Calculated properties

HSEsol predicts that tetragonal HgSe (space group No. 136) (on the lattice of HgS) has a computed band gap of 0.00 eV. Measurements on unstrained HgSe (F-43m) find a band gap of 0.0 eV (zero-gap material).

DFT-PBEsol predicts that tetragonal MgYZn2Hg (space group No. 119) has a computed band gap of 0.00 eV.

SCAN gives hexagonal diamond Si (-1% biaxial strain in the (11-20) plane) a computed band gap of 0.40 eV. Experimentally, unstrained Si (4-layer polytype, P63/mmc) has a band gap of 1.2 eV (optical transmission).

hybrid DFT (HSE06) gives tetragonal Nb2IrCu (space group No. 123) a computed band gap of 0.00 eV.

TPSS predicts that orthorhombic BaZrF6 (space group No. 67) (-1.5% biaxial strain in the (001) plane) has a computed band gap of 6.80 eV.

hybrid DFT (HSE06) gives tetragonal LaMg2Ag4 (space group No. 139) (on the lattice of SrMg2Ag4) a computed band gap of 0.00 eV.

HSEsol gives chalcopyrite CuGaSe2 (+2.25% biaxial strain in the (110) plane) a computed band gap of 1.26 eV. In the lab, unstrained CuGaSe2 (chalcopyrite, I-42d) shows a band gap of 1.67 eV.

hybrid DFT (HSE06) gives orthorhombic ScIr2CuB2 (space group No. 65) a computed band gap of 0.00 eV.

hybrid DFT (HSE06) predicts that monoclinic GaAl5P5As (space group No. 8) has a computed band gap of 2.16 eV.

DFT (LDA) gives orthorhombic Ir2PdLi3 (space group No. 65) a computed band gap of 0.00 eV.

r²SCAN+rVV10 gives trigonal Fe2Co3Ge (space group No. 164) (-1% uniaxial strain along [0001]) a computed band gap of 0.00 eV.

hybrid DFT (HSE06) gives BeCdZn3Se5 (space group Imm2) a computed band gap of 2.37 eV.

hybrid DFT (HSE06) gives orthorhombic RbO2Cl (space group No. 63) (+5.4% shear strain between [001] and [100]) a computed band gap of 4.30 eV.

DFT (LDA) predicts that hexagonal TaPdCu (space group No. 187) (on the lattice of TaNiCu) has a computed band gap of 0.00 eV.

N12 gives LiNbO3-type MgSiO3 a computed band gap of 6.02 eV. Measurements on MgSiO3 (enstatite, Pbca) find a band gap of 8.8 eV (300 K, normal-incidence specular reflectance).

vdW-DF3-opt2 predicts that hexagonal Ti4N2PSe (space group No. 187) has a computed band gap of 0.00 eV.